DFT results

Mg4TiSnO8 in F-43m by rigid-ion Morse (force field) -> cell volume per atom 11.2 Å3/atom
W2Mo2STe7, sheet by LDA (remark: doubtful) -> electron work function 4.71 eV
ZrHf3O8 in No. 25, +0.8% isotropic strain within the (100) plane by PBEsol -> elastic strain energy 1.120 meV atom⁻¹, mean in-plane stress (negative in compression) 2.367 GPa
Rb3CsSe6 in No. 8, -1.5% isotropic strain within the (001) plane by PBEsol -> cell volume per atom 32.6 Å3/atom
Ge4SSeTe2 in No. 25 by PBE -> cell volume per atom 25.2 Å3/atom
NbVCN in No. 25 by PBE -> N(E) within ~0.2 eV of EF 0.540 states/eV per atom
Si8CGe7 in No. 38, +1% strain applied along the [100] axis by PBEsol -> cell volume per atom 19.8 Å3/atom
CuAu-ordered Ga2AsSb in P-4m2, +0.5% uniaxial strain along [001] by PBEsol -> elastic strain energy 0.135 meV atom⁻¹, longitudinal stress in uniaxial tension (+) or compression (−) 0.338 GPa
HfNb2MoN4 in Cm, -0.75% uniaxial strain along [001] by PBE -> cell volume per atom 10.7 Å3/atom
MoW3Se4Te3S in No. 6, shear strain of +1.12% between the [100] and [010] directions by PBE+D3(BJ) -> mean NN distance 2.547 Å, shortest bond length from Se to its first coordination sphere 2.526 Å, d_max from Se to its first coordination shell 2.553 Å
AlBAs2 in P3m1 by PBE+D3(BJ) (remark: doubtful) -> c-axis length 20.63 Å
MoWSe4 in No. 187, +4.5% (0001) biaxial strain, out-of-plane dimension fixed by HSE06 -> calculated energy band gap 0.86 eV [expt.: Mo0.5W0.5Se2 (monolayer, P63/mmc): optical gap 1.57 eV (monolayer, 300 K, photoluminescence)]
ReMoS4 in No. 12 by r2SCAN+D3(BJ) -> shortest bond length from S to its first coordination sphere 2.363 Å, d_max from S to its first coordination shell 2.447 Å
V in No. 229 by PBEsol -> N(E) within ~0.2 eV of EF 1.777 states/eV per atom, average Fermi velocity 3.929 10⁵ m/s
Al2GaIn5N8 in No. 8, -3.6% (001) biaxial strain, out-of-plane dimension fixed by r²SCAN -> mean NN distance 1.956 Å, shortest bond length from In to its first coordination sphere 2.057 Å, d_max from In to its first coordination shell 2.171 Å
MnFeSr2O6 in No. 225 by PET-OMat-S (machine-learned potential) (remark: without LO-TO splitting) -> highest Γ-point phonon frequency 613 1/cm
MoCrB8 in C2/m, +1.6% uniaxial strain along [010], other dimensions held by PBEsol -> mean NN distance 1.829 Å, shortest bond length from B to its first coordination sphere 1.744 Å, d_max from B to its first coordination shell 2.279 Å
SnHfSi2O8 in No. 119 by MACE-MPA-0 (machine-learned potential) -> Voigt–Reuss–Hill shear modulus 90.91 GPa, Young's modulus (Voigt–Reuss–Hill average) 237.6 GPa, elastic constant C11 361.4 GPa, elastic constant C12 69.29 GPa, elastic constant C13 143.4 GPa, elastic constant C33 444.5 GPa
Zr2VRu3Si3 in Amm2 by PBEsol -> formation energy -0.82 eV atom⁻¹
SiPb in No. 216 by SCAN -> formation energy 0.39 eV atom⁻¹
4H-SiC, P63mc symmetry prior to optimization by PET-MAD-S 1.6 (machine-learned potential) -> cell volume per atom 10.4 Å3/atom [expt.: SiC (R3m): volume 10.33 Å³/atom (diffraction)]
B2 RuTi, -2.4% (001) biaxial strain, out-of-plane dimension fixed by PBE -> N(E) within ~0.2 eV of EF 0.259 states/eV per atom, average Fermi velocity 7.349 10⁵ m/s, elastic strain energy 31.17 meV atom⁻¹, mean in-plane stress (negative in compression) -14.21 GPa
SnSi7 in P-43m, +1% biaxial strain in the (001) plane, other dimensions held by optB88-vdW -> elastic strain energy 2.461 meV atom⁻¹, mean in-plane stress (negative in compression) 1.738 GPa
α-Ga4GeO8 by PBEsol -> cell volume per atom 10.9 Å3/atom [expt.: volume 10.84 Å³/atom (diffraction)]